rev-vdW-DF2 gives PbZnNCl (P3m1) (-1.5% biaxial strain in the (0001) plane) a hole effective mass (harmonic mean over directions) of 1.103 mₑ, a ΔE vs. the undeformed cell of 3.624 meV atom⁻¹ and a mean in-plane stress (negative in compression) of -1.457 GPa.

Experiment gives MnNi3 (Pm-3m) an ordered moment of 3.18 μB (Cu3Au type, ordered, for Mn, 298 K, neutron diffraction). GGA-PBE predicts that L12 MnNi3 (Pm-3m) has a c44 of 130.7 GPa and a maximum local spin moment of 3.241 Bohr magnetons.

As measured, NaCl (Fm-3m) has a band gap of 8.5 eV. PBE0@PBE predicts that NaCl (P63/mmc) (started as P-62m) has a calculated energy band gap of 6.43 eV.

rev-vdW-DF2 predicts that ordered Ge0.5Si0.5C (P-6m2, #187) has a formation energy of 0.58 eV/atom.

GGA-PBEsol predicts that Ag3SiP7 (P21/m, #11) has a volume of 18.2 Å^3/atom.

MACE-MPA-0 (machine-learned potential) predicts that Bi4PO4I (C2/m, #12) has a volume of 21.4 Å^3/atom.

GGA-PBEsol predicts that ordered InP0.25Sb0.75 (P3m1, #156) (under biaxial strain of +1.6% in the (0001) plane) has an a-axis length of 4.559 Å, a c-axis lattice parameter of 14.65 Å, a density of 5.386 g cm⁻³, an avg. NN distance r_NN of 2.736 Å, a d_min(P–first shell) of 2.566 Å and a longest P bond length in the first coordination shell of 2.713 Å.

Experimentally, BaMnSb2 (I4/mmm) at ambient pressure has a volume of 31.22 Å³/atom (diffraction). GGA-PBEsol predicts that BaMnSb2 (I4/mmm, #139) (at 2 GPa) has a volume of 27.6 Å^3/atom.